Compound; Space group; Case; expt.; Theory; Remark; Formation energy [eV per atom]
GaIn2N2As; P3m1; -; -; DFT (PBE); -; 0.02
cubic AgF2; Fm-3m; -; AgF2 (Pbca): formation enthalpy = -347.3 kJ/mol (298 K); PBE+D3(BJ); -; -0.93
trigonal MgCd2Te3; P3m1; -; -; PET-OMAD-S (machine-learned potential); -; -0.53
tetragonal Sr2MgWO6; P4/mbm; -; -; PW91; doubtful: it includes the strain energy of another functional's geometry; -2.63
hexagonal ordered W0.25Mo0.75Te2; P-6m2; -; -; rVV10; -; -0.13
hexagonal CuBSi; P6_3/mmc; -; -; DFT (PBE); doubtful: it includes the strain energy of another functional's geometry; 0.41
orthorhombic ordered Sn0.5Ge0.5O; Pmn2_1; -; -; r2SCAN+rVV10; doubtful: it includes the strain energy of another functional's geometry; -1.28
tetragonal NiBi2O4; P4_2/mbc; -; -; PBE+U; -; -1.48
Pt2GeSi; P4/mmm; -; -; DFT (PBE); -; -0.15
cubic PbTiO3; Pm-3m; Pm-3m starting model; PbTiO3 (macedonite, P4mm): formation enthalpy = -1198.7 kJ/mol (298.15 K); DFT (PBE); -; -2.30
monoclinic Tb9V3RePd; Pm; -; -; DFT (PBE); -; 0.00
trigonal W2MoTe6; P3m1; -; -; DFT-LDA; doubtful: it includes the strain energy of another functional's geometry; -0.12
orthorhombic ordered Zr0.25Ti0.75O2; C222; -; -; DFT (PBE); -; -3.15
Hf2Ti2S7Se; Cm; -; -; PBE+rVV10L; doubtful: it includes the strain energy of another functional's geometry; -1.44
orthorhombic ordered Sn0.5Ge0.5O2; Pnc2; -; -; DFT (PBE); -; -1.57
hexagonal NbReS2Se2; P-6m2; -; -; r2SCAN+D3(BJ); -; -0.68
monoclinic WHf2ZrS5Se3; Pm; -; -; rev-vdW-DF2; doubtful: it includes the strain energy of another functional's geometry; -1.24
trigonal Ag2ZnGeH8; P3m1; -; -; PET-MAD-S 1.6 (machine-learned potential); -; 0.43
monoclinic Nb2O5; P2_1/m; -; Nb2O5 (phase not stated): formation enthalpy = -2.81 eV/atom (298 K); MACE-MPA-0 (machine-learned potential); doubtful: it includes the strain energy of another functional's geometry; -2.65
Ni4InGaZn2; Pmmm; -; -; PET-OMat-S (machine-learned potential); -; -0.22
tetragonal InZrCN; P4/mmm; -; -; rSCAN; doubtful: it includes the strain energy of another functional's geometry; -0.32
orthorhombic PtGe; -; -; formation enthalpy = -0.4705 eV/atom (direct synthesis calorimetry); MACE-MPA-0 (machine-learned potential); -; -0.49
tetragonal SrLi2Si2; I4/mmm; -; -; PBE+D3(BJ); doubtful: it includes the strain energy of another functional's geometry; -0.34
tetragonal WS3; P4/nmm; -; -; rVV10; doubtful: it includes the strain energy of another functional's geometry; -0.19
trigonal ordered CdMnSe0.5Te1.5; P3m1; -; -; DFT (PBE); -; -0.21
A15 V3Sb; -; -; -; PET-OMat-S (machine-learned potential); -; -0.20
ReSTe; -; ultrathin sheet; -; DFT (PBE); -; -0.01
orthorhombic Be2ZnH6; C222; -; -; r2SCAN meta-GGA; -; 0.00
tetragonal Sn3SSeTe; I4mm; -; -; PET-OMat-S (machine-learned potential); -; -0.35
Cs2Nb2I3Br3; Amm2; -; -; r2SCAN meta-GGA; doubtful: it includes the strain energy of another functional's geometry; -1.26
monoclinic PtZrTaNbS8; P2/m; -; -; PET-MAD-S 1.6 (machine-learned potential); doubtful: it includes the strain energy of another functional's geometry; -1.10
hexagonal HfMoN2; P-6; -; -; PET-OMat-S (machine-learned potential); -; -1.05